First-principles data

monoclinic zirconium(IV) molybdate (space group C2/c, no. 15), Ta_Zr, 1-in-4 replacement / GGA-PBEsol (remark: doubtful: the moment doesn't fit the electron count, so bands are partly filled on this k-mesh) / computed largest eigenvalue gap in the neighborhood of the Fermi level 2.738 eV / computed highest occupied to lowest unoccupied eigenvalue gap 0.000 eV
SnGe2Te3 (space group P3m1, no. 156) / DFT-LDA / computed largest eigenvalue gap in the neighborhood of the Fermi level 0.342 eV / computed highest occupied to lowest unoccupied eigenvalue gap 0.342 eV
rutile-type ZrO2 (space group P42/mnm), neutral O interstitial, 24-atom cell / PBE0@PBE / computed largest eigenvalue gap in the neighborhood of the Fermi level 6.405 eV / computed highest occupied to lowest unoccupied eigenvalue gap 6.405 eV [lab value: undoped ZrO2 (phase not stated): band gap 5.8 eV]
InAl3As3Sb (space group R3m, no. 160) / GW (G0W0@PBEsol) / computed largest eigenvalue gap in the neighborhood of the Fermi level 1.153 eV / computed highest occupied to lowest unoccupied eigenvalue gap 1.153 eV
SrRhO6At (space group P312, no. 149), At_i^{0}, 27 atoms/cell / HSE / computed largest eigenvalue gap in the neighborhood of the Fermi level 0.715 eV / computed highest occupied to lowest unoccupied eigenvalue gap 0.000 eV
orthorhombic barium silicide, Mn_Si (site 2 of 3), 1-in-16 replacement / HISS / computed largest eigenvalue gap in the neighborhood of the Fermi level 0.680 eV / computed highest occupied to lowest unoccupied eigenvalue gap 0.680 eV / total spin moment per cell 5 Bohr magnetons / highest spin moment of any atom 4.487 Bohr magnetons [lab value: undoped BaSi2 (orthorhombic, BaSi2 type, Pnma): band gap 1.3 eV (300 K, indirect; one of two listed values)]
AgInSiSe4 (space group I-4) / HSE / computed largest eigenvalue gap in the neighborhood of the Fermi level 2.282 eV / computed highest occupied to lowest unoccupied eigenvalue gap 2.282 eV
In3GaAl4P8 (space group Pm, no. 6), v_P^{0} (site 3 of 8), 32 atoms/cell / SOGGA11 / computed largest eigenvalue gap in the neighborhood of the Fermi level 0.590 eV / computed highest occupied to lowest unoccupied eigenvalue gap 0.000 eV
SnZrS3 (space group Pnma, no. 62), Ta_Zr, 1-in-8 replacement / HSE / computed largest eigenvalue gap in the neighborhood of the Fermi level 1.300 eV / computed highest occupied to lowest unoccupied eigenvalue gap 0.000 eV [lab value: undoped SnZrS3 (Pnma): band gap 1.16 eV (powder, optical measurement)]
rhombohedral β-CuCNS, Sb_C, 1-in-8 replacement / PBE0-1/3 (remark: doubtful) / computed largest eigenvalue gap in the neighborhood of the Fermi level 2.709 eV [lab value: undoped CuCNS (beta, hexagonal (rhombohedral), R3m): band gap 3.6 eV (powder, UV-visible absorption)]
rhombohedral LaGaO3 (space group R-3c), Ti substituting for Ga, 12.5% Ti / r²SCAN / computed largest eigenvalue gap in the neighborhood of the Fermi level 3.443 eV / computed highest occupied to lowest unoccupied eigenvalue gap 0.831 eV [lab value: undoped LaGaO3 (Pnma): band gap 4.4 eV]
Ti2PtNiGe2 (space group P-4m2, no. 115) / HSE / computed largest eigenvalue gap in the neighborhood of the Fermi level 0.609 eV / computed highest occupied to lowest unoccupied eigenvalue gap 0.609 eV
LiBa4Sb3O12 (space group Im-3m, no. 229) / GGA-PBEsol / computed largest eigenvalue gap in the neighborhood of the Fermi level 1.808 eV / computed highest occupied to lowest unoccupied eigenvalue gap 1.808 eV
MgIn2HfO6 (space group R3, no. 146), Mg_In^{0} (site 1 of 2), 40 atoms/cell / LAK / computed largest eigenvalue gap in the neighborhood of the Fermi level 3.621 eV / computed highest occupied to lowest unoccupied eigenvalue gap 0.000 eV
AsP3 (space group R3, no. 146), v_P^{0}, 36 atoms/cell / HSE / computed largest eigenvalue gap in the neighborhood of the Fermi level 0.832 eV / computed highest occupied to lowest unoccupied eigenvalue gap 0.832 eV / total spin moment per cell 1 Bohr magnetons / highest spin moment of any atom 0.317 Bohr magnetons
CdZn2S2Te (space group P3m1, no. 156), v_S^{0} (next to 1 Cd and 3 Zn), 24 atoms/cell / DD-PBE0 / computed largest eigenvalue gap in the neighborhood of the Fermi level 1.765 eV / computed highest occupied to lowest unoccupied eigenvalue gap 1.765 eV